crystal & space group & system & functional & remark & result & observed \\
\hline
brunogeierite (GeFe$_2$O$_4$) & - & - & MACE-MPA-0 (machine-learned potential) & - & volume 11.3 Å³ per atom & volume 10.63 Å³/atom (diffraction) \\
Pb$_2$SSe & P4/mmm & (110) facet, 12.0 Å slab & SCAN & doubtful: it includes the strain energy of another functional's geometry & surface energy 0.21 J/m² & - \\
intermetallic VPtNi & Imm2 & (010) facet, 5.5 Å slab & PW91 & - & WF 4.24 eV & - \\
InGaSe2 & R3m & sheet, 1 layer & DFT (LDA) & doubtful & electron affinity 4.62 eV & - \\
AlB3N4 & - & sheet & PET-OMAD-S (machine-learned potential) & - & formation energy -0.99 eV per atom & - \\
SnGeO$_4$ & - & (010)-oriented slab, thickness: approx. 7 Å, indexing: ordered cell, substitution: S for outermost O & DFT-PBEsol & - & average nearest-neighbor distance 1.985 Å; thickness between the outermost atoms 8.724 Å; nearest-neighbour distance from a substitution site to the rest of the slab 2.236 Å & - \\
B33 ZrNi & - & (001) facet, 10.1 Å slab & DFT-PBE & - & WF 3.87 eV & - \\
TiTaNbN$_3$ (titanium tantalum niobium nitride) & Pmm2 & neutral missing tantalum atom, 24-atom simulation cell, with respect to the elemental phases & PET-MAD-S 1.6 (machine-learned potential) & - & defect formation energy 4.20 eV & - \\
Ge$_7$Si & Pmn2$_1$ & - & DFT-r2SCAN & - & computed largest energy gap near the Fermi level 0.228 eV; computed HOMO-LUMO gap 0.228 eV & - \\
GeSiO$_4$ & I4$_1$md & (110) facet, 8.6 Å slab & DFT-HSE06 & - & electron affinity 4.85 eV & - \\
BiSb3S3Te3 & Cm & neutral Te interstitial, 30-atom cell & PBE+D3(BJ) & - & largest atomic shift in the host crystal 1.459 Å & - \\
SiGeS$_2$Se$_2$ & P1 & - & mBJ & - & computed bandgap 2.10 eV & - \\
Si$_2$GeN$_4$ & P2$_1$/m & - & rVV10 & - & computed bandgap 3.40 eV & - \\
CeMg2Si2-type BaPd$_2$As$_2$ & - & neutral hydrogen at an interstitial site, supercell size: 30 atoms & DFT-r2SCAN & - & largest atomic shift in the host crystal 0.134 Å & - \\
V2RuFe & P4/mmm & (110) surface, 8.3 Å film & DFT-PBEsol & - & average nearest-neighbor distance 2.413 Å; height difference between the highest and lowest nuclei in the film 6.270 Å; shortest interatomic contact 2.260 Å & - \\
half-Heusler TiPtSn & F-43m & Hf substituting for Ti, 1 in 8 & DFT-PBEsol & - & a 6.175 Å; average distance from the impurity site to the 4 nearest atoms 2.696 Å; per-atom volume change ΔV/V$_0$ 1.001 % & - \\